{"compound": "monoclinic AsO2Cl3", "space_group": "P21, No. 4", "method": "r2SCAN+D4", "calculated energy band gap [eV]": 2.83}
{"compound": "monoclinic AuAgS", "space_group": "C2/m, No. 12", "method": "HSE06", "calculated energy band gap [eV]": 1.40}
{"compound": "cubic CoWSi", "space_group": "F-43m, No. 216", "method": "r2SCAN+rVV10", "formation energy per atom [eV/atom]": -0.01}
{"compound": "orthorhombic SnScCsSe3", "space_group": "Cmcm, No. 63", "method": "r²SCAN", "formation energy per atom [eV/atom]": -1.34}
{"compound": "orthorhombic VKOF3", "space_group": "Aea2, No. 41", "method": "r2SCAN+rVV10", "total magnetic moment per atom [μB/atom]": 0.00}
{"compound": "CuAu-ordered CuAlSe2", "space_group": "P-4m2", "method": "r²SCAN", "crystallographic density D_x [g/cm^3]": 4.78, "energy above the lowest-energy combination of other phases [meV per atom]": 12, "E_coh [eV/atom]": 3.88, "experiment": "CuAlSe2 (chalcopyrite, I-42d): density = 4.7 g/cm³"}
{"compound": "rhombohedral GaSi8P", "space_group": "R3m, No. 160", "method": "HSE06", "calculated E_g (direct) [eV]": 1.94}
{"compound": "monoclinic ordered Na0.25Li0.75Si", "space_group": "Cc, No. 9", "method": "PBE", "volume per atom [Å^3/atom]": 17.0}
{"compound": "hexagonal BiZnK", "space_group": "P63/mmc, No. 194", "method": "r²SCAN", "volume per atom [Å^3/atom]": 33.6}
{"compound": "rhombohedral CoScH6", "space_group": "R-3m, No. 166", "method": "r²SCAN", "volume per atom [Å^3/atom]": 6.4}
{"compound": "Sn2(BO3)I", "space_group": "P321", "method": "r2SCAN+rVV10", "total magnetic moment per atom [μB/atom]": 0.00}
{"compound": "orthorhombic Ta2CN2", "space_group": "Cmcm, No. 63", "method": "PBE", "crystallographic density D_x [g/cm^3]": 12.14, "energy above the lowest-energy combination of other phases [meV per atom]": 492, "E_coh [eV/atom]": 7.38, "N(E_F) [per eV per atom]": 0.13}
{"compound": "triclinic Fe3Li4F12", "space_group": "P1, No. 1", "system": "transition: Curie", "method": "r2SCAN+U fit to orders", "mean-field estimate of the Curie point from J_ij fitted to spin-configuration energies [K]": 164}
{"compound": "tetragonal Al2Ba", "space_group": "I41/amd, No. 141", "method": "r²SCAN", "volume per atom [Å^3/atom]": 30.6}
{"compound": "hexagonal GaNiTi", "space_group": "P63/mmc, No. 194", "method": "r²SCAN", "formation energy per atom [eV/atom]": -0.54}
{"compound": "triclinic AuCuBr4", "space_group": "P1, No. 1", "method": "HSE06", "calculated energy band gap [eV]": 0.60}
{"compound": "hexagonal BiAgBa", "space_group": "P63/mmc, No. 194", "method": "PBE", "volume per atom [Å^3/atom]": 34.1, "experiment": "volume = 32.17 Å³/atom (293 K, diffraction)"}
{"compound": "trigonal Ir2PrO6", "space_group": "P-31m, No. 162", "method": "PBE", "remark": "4f moments left out", "total magnetic moment per atom [μB/atom]": 0.00}
{"compound": "monoclinic Ni2La2Sr2O7", "space_group": "C2/m, No. 12", "method": "r2SCAN+U", "formation energy per atom [eV/atom]": -2.74}
{"compound": "trigonal ZrCu2Cl6", "space_group": "P-31m, No. 162", "method": "HSE06+D3", "calculated E_g (direct) [eV]": 2.71, "crystallographic density D_x [g/cm^3]": 3.72}
{"compound": "trigonal CrSeCl", "space_group": "P-3m1, No. 164", "method": "r2SCAN+rVV10", "maximum atomic magnetic moment μ_max [μB]": 2.94, "saturation magnetisation μ_0M_s [T]": 0.55, "energy gain of the FM state over the most stable alternative spin configuration [meV per magnetic atom]": 0.1}
{"compound": "rhombohedral Ir3OsGd2", "space_group": "R-3m, No. 166", "method": "r²SCAN", "volume per atom [Å^3/atom]": 18.1}
{"compound": "orthorhombic MgBaGe", "space_group": "Pnma, No. 62", "method": "HSE06", "total magnetic moment per atom [μB/atom]": 0.00}
{"compound": "orthorhombic Pb3PF11", "space_group": "Amm2, No. 38", "method": "r2SCAN+rVV10", "volume per atom [Å^3/atom]": 14.2}
{"compound": "hexagonal Hf2PS2", "space_group": "P63/mmc, No. 194", "method": "r2SCAN+rVV10", "formation energy per atom [eV/atom]": -1.61}
{"compound": "orthorhombic AlPtSr", "space_group": "Pnma, No. 62", "method": "r²SCAN", "volume per atom [Å^3/atom]": 22.7}
{"compound": "cubic NbRhBa2O6", "space_group": "Fm-3m, No. 225", "method": "HSE06", "calculated E_g (direct) [eV]": 2.87, "crystallographic density D_x [g/cm^3]": 7.18}
{"compound": "Ag2TcCl6", "space_group": "Fm-3m", "method": "HSE06", "calculated energy band gap [eV]": 2.56}
{"compound": "GaP", "method": "HSE06", "formation energy per atom [eV/atom]": -0.52, "experiment": "formation enthalpy = -100.2 kJ/mol (zincblende, 298 K)"}
{"compound": "TlAu3I4", "space_group": "P-1", "method": "HSE06", "calculated energy band gap [eV]": 2.26}
{"compound": "tetragonal Cu2LaO4", "space_group": "I41/a, No. 88", "system": "no spin", "method": "PBE", "formation energy per atom [eV/atom]": -1.61}
{"compound": "VF2", "space_group": "I41/amd", "method": "r²SCAN", "crystallographic density D_x [g/cm^3]": 3.25, "energy above the lowest-energy combination of other phases [meV per atom]": 118, "E_coh [eV/atom]": 5.07, "experiment": "VF2 (tetragonal, P42/mnm): density = 3960 kg/m³"}